First-principles data

K$_7$TaO$_6$ (R3, No. 146) | DFT (PBEsol) | theoretical smallest direct gap: 2.276 eV
Na2CuNbS4 (I-42m) | GW (G0W0@HSE06) | theoretical smallest direct gap: 2.540 eV
pyrochlore calcium pyrotantalate, at a pressure of 5 GPa | LAK | theoretical smallest direct gap: 2.817 eV
In4PAsSb2 (P-4m2) | HSE06 hybrid DFT | theoretical smallest direct gap: 0.261 eV
ZnInAsSe (R3m) | DD-RSH-CAM | theoretical smallest direct gap: 1.123 eV
Cd$_2$SeTe (P3m1, No. 156) | HSE06 hybrid DFT | theoretical smallest direct gap: 1.059 eV
KRhSSe (R3m, No. 160) | WC | theoretical smallest direct gap: 1.013 eV
SrGe$_2$Te$_3$ (P$\bar{3}$m1, No. 164), lattice fixed to that of SrSn$_2$Te$_3$ | DFT-LDA | theoretical smallest direct gap: 1.115 eV
BaAu2O4 (I41/a) | HSE06 hybrid DFT | theoretical smallest direct gap: 3.124 eV
CuAu-type silver indium sulfide | HSEsol | theoretical smallest direct gap: 1.239 eV [experiment: AgInS2 (chalcopyrite, I-42d): band gap = 1.9 eV (298 K, low-temperature form)]
CsAgBr2 (R-3m) | TM | theoretical smallest direct gap: 2.407 eV
HgZn$_2$S$_3$ (Imm2, No. 44) | DFT (PBEsol) | theoretical smallest direct gap: 0.924 eV
rhombohedral molybdenum disulfide | non-SCC DFTB+LJ (tight binding) | theoretical smallest direct gap: 2.116 eV
InGa$_2$AlSb$_4$ (P$\bar{4}$2m, No. 111), +2% biaxial strain in (001), no Poisson relaxation | r²SCAN+rVV10 | theoretical smallest direct gap: 0.201 eV
YScInN$_3$ (P3m1, No. 156), -2.25% biaxial strain in (10$\bar{1}$0), no Poisson relaxation | HSE06 hybrid DFT | theoretical smallest direct gap: 3.066 eV
BaAg2Se2 (P-3m1) | HSE06 hybrid DFT | theoretical smallest direct gap: 1.575 eV
K$_2$CaCdSb$_2$ (P$\bar{4}$m2, No. 115), under uniaxial strain of +2.4% in the [100] direction, other dimensions fixed | r2SCAN meta-GGA | theoretical smallest direct gap: 1.019 eV
cubic double perovskite strontium aluminum niobate | M08-HX | theoretical smallest direct gap: 7.650 eV
NaAg4Cl5 (I4/mmm), -0.75% uniaxial strain along [001] | HSE06 hybrid DFT | theoretical smallest direct gap: 3.922 eV | elastic strain energy: 0.129 meV atom⁻¹ | axial stress under uniaxial loading (tensile positive): -0.250 GPa
MoN2 (P-6m2), at 2.5 GPa | HSE06 hybrid DFT | theoretical smallest direct gap: 1.794 eV
InGa$_4$P$_3$Sb$_2$ (R3m, No. 160), under biaxial strain of +1.5% in the (0001) plane | r²SCAN50 | theoretical smallest direct gap: 2.283 eV | elastic strain energy: 5.895 meV atom⁻¹ | mean in-plane normal stress in the tension-positive convention: 2.535 GPa
BaAu2P4 (Fddd), +1% biaxial strain in the (010) plane | DFT (PBEsol) | theoretical smallest direct gap: 0.549 eV
fluorite-type SrCl2 (Fm-3m), -2.4% uniaxial strain along [110], other dimensions held | evGW0@r²SCAN | theoretical smallest direct gap: 8.603 eV [experiment: unstrained SrCl2 (Fm-3m): band gap = 7.5 eV (Cl K and L2)]
PdF$_4$ (palladium tetrafluoride) (Fdd2, No. 43), under biaxial strain of +2.4% in the (001) plane | HISS | theoretical smallest direct gap: 3.937 eV